Simulation summary

| Compound | Symmetry | Case | Theory | Remark | Result | measured |
|---|---|---|---|---|---|---|
| tetragonal ordered AgIn0.5Ga0.5S2 | I-4 | - | hybrid DFT (HSE06) | - | calculated direct gap Eg,dir 1.832 eV | - |
| monoclinic zirconium trisulfide (ZrS3) | P2_1/m | -1% uniaxial strain parallel to [100] | revM11 | - | calculated direct gap Eg,dir 7.098 eV | unstrained ZrS3 (ZrSe3 type, P21/m): smallest direct gap = 2.57 eV (single crystal, E perpendicular to b, optical absorption) |
| Ba2La4SO7 | R3m | +4.5% biaxial strain in the (0001) plane | LDA (VWN) | - | calculated direct gap Eg,dir 3.180 eV | - |
| chalcopyrite MgSnAs2 | I-42d | on the lattice of CdSnAs2 | HISS | - | calculated direct gap Eg,dir 1.582 eV | - |
| CsAgCdO2 | C2/m | - | DFT (r2SCAN) | - | calculated direct gap Eg,dir 1.541 eV | - |
| rhombohedral ordered Al0.8Ga0.2N | R-3m | - | CAM-B3LYP | - | calculated direct gap Eg,dir 8.858 eV | - |
| cubic GaIrBe4 | F-43m | - | MS2 | doubtful: the gap is so narrow that the bands may be crossed or inverted | calculated direct gap Eg,dir 0.327 eV | - |
| double perovskite tricalcium tungstate | - | - | hybrid DFT (HSE06) | - | calculated direct gap Eg,dir 4.905 eV | - |
| TlAlS2 | I-4m2 | on the lattice of KAlS2 | WC | - | calculated direct gap Eg,dir 2.050 eV | - |
| orthorhombic PbGeO4 | Pnc2 | - | N12-SX | - | calculated direct gap Eg,dir 1.888 eV | - |
| tetragonal lead scandium tantalate (Pb2ScTaO6) | P4/mmm | with the lattice vectors of Pb2AlTaO6 | hybrid DFT (HSE06) | - | calculated direct gap Eg,dir 2.767 eV | - |
| rhombohedral Sn3TeSe5 | R3 | biaxial ε∥ = +1.5%, (0001) plane | hybrid DFT (HSE06) | - | calculated direct gap Eg,dir 1.104 eV | - |
| rhombohedral strontium iodide (SrI2) | R-3m | - | DSH+SOC | - | calculated direct gap Eg,dir 6.089 eV | - |
| orthorhombic Mg2OS | Pmmn | biaxial ε∥ = -0.8%, (001) plane | DFT (PBEsol) | - | calculated direct gap Eg,dir 3.183 eV | - |
| tetragonal ZrMgN2 | I4_1/amd | (001) biaxial strain, ε∥ = -3%, ε⊥ = 0 | hybrid DFT (HSE06) | - | calculated direct gap Eg,dir 1.599 eV | - |
| Mg6NPSb2 | Fm-3m | on the lattice of Mg6NPBi2 | GAM | doubtful: the gap is so narrow that the bands may be crossed or inverted | calculated direct gap Eg,dir 0.139 eV | - |
| InAl2N3 | P-3m1 | +3% uniaxial strain along [1-100], other dimensions held | PBEsol+D3 | - | calculated direct gap Eg,dir 2.619 eV | - |
| LiIrSe2 | R-3m | -1.5% biaxial strain in the (11-20) plane | revPBE0 | - | calculated direct gap Eg,dir 2.513 eV | - |
| Cs2KRbPt2C4 | Cm | -3% biaxial strain in the (010) plane, other dimensions held | DFT (r2SCAN) | - | calculated direct gap Eg,dir 1.134 eV | - |
| monoclinic ordered Sc0.5Ga0.5N | Cm | +2% axial strain along [010] at fixed cross-section | hybrid DFT (HSE06) | - | calculated direct gap Eg,dir 2.854 eV; total energy per atom referenced to zero strain 4.290 meV atom⁻¹; uniaxial stress (tension positive) 5.414 GPa | - |
| monoclinic yttrium scandate (YScO3) | P2_1/m | - | evGW0@r2SCAN | - | calculated direct gap Eg,dir 6.052 eV | - |
| HgHfF6 | R-3 | - | hybrid DFT (HSE06) | - | calculated direct gap Eg,dir 6.503 eV; GH 10.93 GPa; E_Hill 25.57 GPa; elastic modulus C11 26.33 GPa; elastic modulus C12 -2.01 GPa; elastic modulus C13 11.50 GPa | - |
| scheelite-type calcium molybdate | - | - | optB86b-vdW+U | - | calculated direct gap Eg,dir 3.515 eV | band gap = 4.5 eV (tetragonal scheelite, single crystal, optical absorption) |
| rhombohedral barium cyanamide (BaCN2) | R-3m | - | DFT (LDA) | - | calculated direct gap Eg,dir 3.662 eV | - |
| orthorhombic calcium magnesium oxide (CaMgO2) | Pmmn | biaxial ε∥ = +0.8%, (001) plane | DD-RSH-CAM | - | calculated direct gap Eg,dir 7.471 eV | - |
| rhombohedral RhCu2CsCl6 | R-3 | pressure: 6 GPa | N12-SX | - | calculated direct gap Eg,dir 2.262 eV | - |
| trigonal Nb2SrBa3O9 | P-3m1 | - | GW (G₀W₀@HSE06) | - | calculated direct gap Eg,dir 5.078 eV | - |
| trigonal ordered Ge0.75Si0.25 | P3m1 | - | evGW0@r2SCAN | doubtful | calculated direct gap Eg,dir 0.872 eV | - |
| tetragonal Al3NP2 | P-4m2 | -1.5% uniaxial strain parallel to [001] | DFT (LDA) | - | calculated direct gap Eg,dir 0.440 eV | - |
| SrB2C2 | I4/mcm | - | DFT (PBEsol) | - | calculated direct gap Eg,dir 0.514 eV | - |
| chalcopyrite-type zinc tin phosphide | - | +3% uniaxial strain parallel to [110] | DFT (LDA) | - | calculated direct gap Eg,dir 0.493 eV | unstrained ZnSnP2 (I-42d): band gap = 1.67 eV (295 K, band-to-band photoluminescence) |
| rhombohedral ordered Cd0.5Zn0.5Se0.5Te0.5 | R3m | - | DFT (PBEsol) | - | calculated direct gap Eg,dir 0.625 eV | - |